At the r2SCAN+rVV10 level, In2SnF4 (I4/mmm) shows an atomic volume of 17.9 Å3/atom.
At the SevenNet-l3i5+D3(BJ) (machine-learned potential) level, beta-InSe (-1% (0001) biaxial strain) shows an atomic volume of 29.5 Å3/atom.
At the HSE06+D3(BJ) level, CH2ClI (Pna21) (+0.5% biaxial strain in the (001) plane) shows an atomic volume of 19.6 Å3/atom. Measurements on unstrained CH2ClI (Pna21) find a volume of 20.71 Å³/atom (180 K, diffraction).
According to rVV10, C34H28N4 (C2/m, monoclinic) has an atomic volume of 9.6 Å3/atom. Measurements on C34H28N4 (C2/m) find a volume of 10.25 Å³/atom (296 K, diffraction).